Simulation summary

Compound, Space group, Case, expt., Theory, Remark, Volume [Å³/atom]
rhombohedral gallium antimonide, R-3m, uniaxially strained by +2% along [0001], -, BEEF-vdW, -, 31.3
orthorhombic Si3N2O3, Cmcm, -, -, r²SCAN, doubtful: it relaxed to a cell whose proportions differ from the given one's by over 8%, 9.1
NbRu2, Fd-3m, -, -, HSE12, -, 15.0
orthorhombic Zr4Mo4Al3Ga, Amm2, -1.2% biaxial strain parallel to (001), -, HSE, -, 17.6
trigonal SnGeSi4, P3m1, -, -, PET-OMAD-S (machine-learned potential), -, 22.6
tetragonal RbCoSe2, I-4m2, -, -, HSE, -, 25.6
tetragonal Zr4Ta4Se3S, I4mm, -, -, rVV10, -, 20.4
In2Ga2P3As, Fmm2, -, -, r²SCAN, -, 23.5
trigonal NaGeAs, P3m1, -, -, r²SCAN, -, 23.5
InGa4P2As3, I-4m2, -, -, MACE-MPA-0 (machine-learned potential), -, 23.7
zinc-blende boron phosphide, F-43m, uniaxially strained by -2% along [110], unstrained BP (F-43m): volume 11.77 Å³/atom (diffraction), GGA-PBEsol, -, 11.4
triclinic BeCdHg3Te5, P1, -, -, PET-OMat-S (machine-learned potential), -, 33.3